Task: estimate the HSE06 result for the point defect Y_Ba in laurionite-type BaHOI (1 of 8 replaced).
Answer: computed largest gap near EF 3.855 eV, computed HOMO-LUMO gap 0.775 eV and net spin magnetization integrated over the cell 1 μB

Task: estimate the GW (G0W0@PBEsol) result for Cs substituting for K in KH3O2 in P21/c (1 in 8).
Answer: computed largest gap near EF 7.029 eV and computed HOMO-LUMO gap 7.029 eV

Task: estimate the PBEsol result for the neutral point defect V_K in hexagonal KYO2 in #194 (32-atom host supercell).
Answer: computed largest gap near EF 4.152 eV and computed HOMO-LUMO gap 0.000 eV

Q: What does GW (G0W0@r²SCAN) give for LiInP2O7 in P21?
A: The computed largest gap near EF is 7.277 eV and the computed HOMO-LUMO gap is 7.277 eV.

Q: What does HSE06 give for the point defect Sb_Be in wurtzite beryllia (1 of 24 replaced)?
A: The computed largest gap near EF is 2.423 eV, the computed HOMO-LUMO gap is 0.680 eV, the net spin magnetization integrated over the cell is 1 μB and the highest spin magnetic moment among all atomic sites is 0.503 μB.
As measured, undoped BeO (wurtzite, P63mc) has a band gap of 10.6 eV.

Task: estimate the PBEsol result for the point defect Pb_Al in chalcopyrite silver aluminium sulfide (1 of 8 replaced) (remark: doubtful: the moment doesn't fit the electron count, so bands are partly filled on this k-mesh).
Answer: computed largest gap near EF 1.129 eV and computed HOMO-LUMO gap 0.000 eV
As measured, undoped AgAlS2 (I-42d) has a band gap of 3.13 eV (single crystal, room-temperature gap).

Task: estimate the HSE06 result for monoclinic H6AlO4I in #15.
Answer: computed largest gap near EF 5.375 eV and computed HOMO-LUMO gap 5.375 eV

Q: What does r²SCAN+rVV10 give for Fe substituting for Zr in ZrSe3 in P21/m (1 in 8)?
A: The computed largest gap near EF is 0.379 eV and the computed HOMO-LUMO gap is 0.379 eV.
Experiment gives undoped ZrSe3 (ZrSe3 type, P21/m) an optical gap of 1.25 eV.

Task: estimate the HSE06 result for Fe substituting for Al in beta-Al2TiO5 in Cmcm (1 in 12).
Answer: computed largest gap near EF 4.021 eV, computed HOMO-LUMO gap 4.021 eV, net spin magnetization integrated over the cell 5 μB and highest spin magnetic moment among all atomic sites 4.081 μB

Q: What does HSE06 give for the point defect As_Ni in rhombohedral Ba3NiO4 in #167 (1 of 4 replaced)?
A: The computed largest gap near EF is 0.920 eV, the computed HOMO-LUMO gap is 0.838 eV, the net spin magnetization integrated over the cell is 5 μB and the highest spin magnetic moment among all atomic sites is 1.536 μB.

Task: estimate the B3PW91 result for tetragonal MgCdZn6Se8 in #115.
Answer: computed largest gap near EF 2.614 eV and computed HOMO-LUMO gap 2.614 eV

Task: estimate the HSE06 result for a neutral Cr vacancy (site 3 of 3) in KCr5Se8 in C2/m (28-atom cell) (remark: doubtful).
Answer: computed largest gap near EF 0.235 eV, computed HOMO-LUMO gap 0.019 eV and net spin magnetization integrated over the cell 24 μB